DFT results

CaS<sub>3</sub>Sn<sub>2</sub> [#139]
functional: AM05
remark: doubtful
calculated band gap: 0.22 eV

Al<sub>2</sub>Cs<sub>2</sub>N<sub>2</sub>S [#12]
functional: PBEsol0
calculated band gap: 3.09 eV

Al<sub>4</sub>Ru<sub>2</sub>Sc<sub>3</sub>Ti<sub>3</sub> [#139], shear strain of +4.5% between the [100] and [001] directions
functional: HISS
calculated band gap: 0.00 eV

HfPdAgGa [F-43m]
functional: HISS
calculated band gap: 0.00 eV

Ca<sub>3</sub>Fe<sub>2</sub>O<sub>5</sub> [#71]
functional: DFT-r2SCAN
calculated band gap: 0.00 eV

Ti3Pd5 [P4/mmm], +3% biaxial strain in the (001) plane
functional: HISS
calculated band gap: 0.00 eV

Se<sub>2</sub>Zr [#186], lattice parameters set to TiSe<sub>2</sub> values
functional: DFT-HSE06
calculated band gap: 0.00 eV
observed: unstrained Se2Zr (phase not stated): band gap 1.2 eV (single crystal, 298 K, indirect, E perpendicular to c, optical transmission)

CoSiZn [#11], lattice parameters set to CoAlSi values
functional: DFT-HSE06
calculated band gap: 0.00 eV

Li<sub>2</sub>O<sub>6</sub>SiTe [#146]
functional: DFT-PBEsol
calculated band gap: 3.50 eV

MgCuO2 [Cmme, no. 67], +3% [010] uniaxial strain, lateral dimensions fixed
functional: r2SCAN+D3(BJ)
calculated band gap: 0.00 eV

BeCl<sub>4</sub>Cu<sub>2</sub> [#121], under an applied pressure of 8 GPa
functional: HSE03
calculated band gap: 4.05 eV

Sb2Te3 [P21/m]
functional: DFT-HSE06
calculated band gap: 0.39 eV
observed: Sb2Te3 (R-3m): band gap 0.28 eV

CuHfPd<sub>2</sub> [#139]
functional: DFT-r2SCAN
calculated band gap: 0.00 eV

As<sub>2</sub>P<sub>10</sub>Ru<sub>3</sub> [#1]
functional: DFT-HSE06
calculated band gap: 1.86 eV

As<sub>2</sub>BiGaIn<sub>3</sub>Sb [#8]
functional: DFT-HSE06
calculated band gap: 0.00 eV

Cl<sub>6</sub>Cs<sub>2</sub>Pu [#164]
functional: DFT-HSE06
calculated band gap: 3.04 eV